DFT results

- Ag4HfTe3S in Cm: SevenNet-0+D3(BJ) (machine-learned potential) formation energy -0.3 eV/atom
- 1T-PtS2, -1.5% equibiaxial strain in (10-10): SCAN+rVV10 calculated band gap 0.9 eV; vs experimental value: unstrained PtS2 (P-3m1): band gap = 0.95 eV
- Ag2PbBr4 in C2/m: rev-vdW-DF2 (remark: doubtful: it includes the strain energy of another functional's geometry) formation energy -0.7 eV/atom
- Cd5MgSe3Te3 in P3m1: DFT-HSE06 calculated smallest direct gap 1.139 eV, hole mass (harmonic mean over directions) 0.321 m_e
- monoclinic Y2O3, +0.75% uniaxial deformation along [100]: SevenNet-0+D3(BJ) (machine-learned potential) (remark: without LO-TO splitting) highest zone-center phonon frequency 593 cm-1; vs experimental value: unstrained Y2O3 (Ia-3): highest zone-centre phonon = 592 cm⁻¹ (powder, Raman)
- RbLiS in P-6m2: DFT-PBEsol calculated smallest direct gap 2.389 eV
- tetragonal SrC2 in I4/mmm, -4.5% equibiaxial strain in (001): SCAN0 calculated band gap 3.5 eV
- Cs4Rb2PAs in P-6m2: TM density of states within about 0.2 eV of the Fermi level 0.496 states/eV per atom
- Ti2Al3 in Fdd2: DFT-HSE06 (remark: doubtful: it includes the strain energy of another functional's geometry) formation energy -0.4 eV/atom
- RbAgTl2BrCl3 in Pm, using the RbKTl2BrCl3 cell parameters: DFT (LDA) calculated band gap 2.3 eV
- NbRuAl2 in P4/mmm: MS0 volume 15 Å³/atom
- Au5Cu3 in P4/mmm: DFT-PBEsol density of states within about 0.2 eV of the Fermi level 0.306 states/eV per atom